DFT results

Compound	Symmetry	Case	Functional	Remark	Result	measured
C1 Fe2 Li2 S1	P4mm, No. 99	-	RPBE	doubtful	DOS within ~0.4 eV of EF 0.468 states/eV per atom	-
Nb1 S4 W1	P6̄m2, No. 187	Nb-site vanadium, sublattice concentration 1/4	vdW-DF	doubtful: it includes the strain energy of another functional's geometry	substitution energy E_sub 0.47 eV	-
zinc selenide (ZnSe)	-	(101̄0) surface slab, ≈10 Å thick, Se → O substitution at the outermost Se sites	HSE06	-	theoretical minimum direct band gap 2.163 eV	-
Hf1 S4 V1	C2/m, No. 12	-	PBE	-	DOS within ~0.2 eV of EF 0.445 states/eV per atom; spin polarization ratio near the Fermi energy 89.03 %; largest local spin magnetic moment μ_spin 1.276 μ_B	-
antimony (Sb)	-	(0001) surface slab, ~15 Å thick	PBEsol	-	cell length a 4.314 Å; avg. NN distance rNN 2.921 Å; vertical distance between the top and bottom atoms 12.68 Å	-
chalcopyrite copper indium sulfide	I4̄2d, No. 122	Cu-site Ni, sublattice concentration 1/8	PET-OMat-S (machine-learned potential)	-	substitution energy E_sub 0.60 eV	-
6R-calcium disilicide	R3̄m, No. 166	-	r2SCAN	-	DOS within ~0.2 eV of EF 0.146 states/eV per atom	-
zinc silicon nitride (ZnSiN₂)	P3m1, No. 156	(112̄0) facet, t_film = 6.1 Å	PET-OMat-S (machine-learned potential)	-	specific surface energy 1.03 J/m2	-
BN	F-43m	(110) surface, 12.8 Å film	PBE	-	electron affinity (EA) 4.17 eV	BN (cubic, F-43m): electron affinity = -0.3 eV
C1 Hf1 N2 Ti2	Imm2, No. 44	Ti-site Zr (site 2 of 2), sublattice concentration 1/10	r2SCAN	-	DOS within ~0.4 eV of EF 0.331 states/eV per atom	-
Mo1 S3 Se1 Sn1	Pm, No. 6	-	r²SCAN+rVV10	doubtful: it includes the strain energy of another functional's geometry	formation enthalpy -0.58 eV/atom	-
K5 Te3	P1̄, No. 2	Te-site As (10-fold site), sublattice concentration 1/12	PBE	doubtful: the moment doesn't fit the electron count, so bands are partly filled on this k-mesh	net μ_spin per cell 2 μ_B; largest local spin magnetic moment μ_spin 1.117 μ_B	-
aluminum antimonide (AlSb)	F4̄3m, No. 216	(110) facet, t_film = 13.1 Å	HSEsol	-	ionization potential 5.33 eV	ionisation energy = 5.22 eV ((110) face)
L11 NiCu	R-3m	(11-20) surface, 4.9 Å film	PBEsol	-	DOS within ~0.2 eV of EF 1.221 states/eV per atom	-
Sn2GeSiC2N8	Pm	-	LDA	-	formation enthalpy 0.03 eV/atom	-
antifluorite Mg2Ge	Fm-3m	(311) surface, 13.4 Å film	LAK	-	workfunction 3.83 eV	-
2H-tungsten disulfide	P6₃/mmc, No. 194	neutral S-on-W antisite, 24-atom simulation cell	r²SCAN+D3(BJ)	-	theoretical largest energy gap near the Fermi level 0.381 eV	undoped WS2 (P63/mmc): band gap = 1.32 eV (indirect, bulk)
(100) t-hafnium oxide surface	-	t_film = 3.6 Å	PBE	-	theoretical band gap 3.88 eV	bulk HfO2 (phase not stated): band gap = 5.8 eV (approximate value)
C2 Si1 W1	P3m1, No. 156	neutral C monovacancy (next to 1 Si and 3 W), 36-atom supercell, referenced to the pure elements	PBEsol	-	ΔEf 0.22 eV	-
magnesium carbonate (MgCO₃)	Pnma, No. 62	(110) facet, t_film = 9.4 Å	revTPSS	-	theoretical minimum direct band gap 4.148 eV	-
alpha-SnO	P4/nmm	sheet, 4 layers	LDA	-	theoretical band gap 0.31 eV	SnO (P4/nmm): optical gap = 4.2 eV (nanostructure, 1 layer, electron energy-loss onset)
Al2 Co1 Ni1	P4/mmm, No. 123	-	r2SCAN	doubtful	average volume per atom 11.7 Å³/atom	-
tin dioxide (SnO₂)	P3̄m1, No. 164	isolated sheet, 2L	SevenNet-l3i5+D3(BJ) (machine-learned potential)	-	cleaving energy 0.34 J/m2	-
(110) Mg3 O4 Zn1 surface	P4/mmm, No. 123	t_film = 4.3 Å	PBE+D3(BJ)	-	electron affinity (EA) 2.36 eV	-
S6 Sn2 Zr1	-	neutral S monovacancy (next to 2 Sn and 1 Zr) in a sheet, 27-atom simulation cell	r2SCAN	doubtful	ionization potential 6.24 eV	-
Sb4 Sr3 Zn4	C2/m, No. 12	-	RPBE	-	DOS within ~0.4 eV of EF 0.358 states/eV per atom	-
Ge1 O8 Si3	C2, No. 5	neutral O monovacancy (site 2 of 4), 24-atom supercell, referenced to the pure elements	MACE-MPA-0+D3(BJ) (machine-learned potential)	-	ΔEf 5.60 eV	-
Li2 Nb1 O6 Ta1	R3, No. 146	Ta-site Zr, sublattice concentration 1/4	PBEsol	-	cell length a 5.153 Å; c-axis lattice parameter 13.88 Å; ⟨dNN⟩ (dopant site, 6-fold coordination) 2.081 Å; atomic volume change ΔΩ/Ω0 1.199 %	-
MoPb2	P6422	-	PBEsol	doubtful	stiffness matrix element C44 46.67 GPa; Hill-averaged Poisson ratio 0.314; polycrystalline P-wave velocity 3.556 km s⁻¹; transverse wave speed cT in a polycrystalline solid 1.850 km s⁻¹; Debye temperature (elastic) 221.6 K	-
Al1 Ga1 In2 O4	P3̄m1, No. 164	neutral O monovacancy (next to 3 Ga), 32-atom simulation cell	PBEsol	-	avg. 1NN radial relaxation around the defect (+ outward, − inward) 0.042 Å; maximum host-atom displacement 0.254 Å	-
niobium diselenide (NbSe₂)	P6₃/mmc, No. 194	isolated sheet, 2L	r²SCAN+rVV10	-	cleaving energy 0.39 J/m2	-
tiemannite (mercury selenide)	-	(110) facet, t_film = 6.5 Å	HSE06	-	theoretical minimum direct band gap 1.422 eV	bulk HgSe (F-43m): band gap = 0.0 eV (zero-gap material)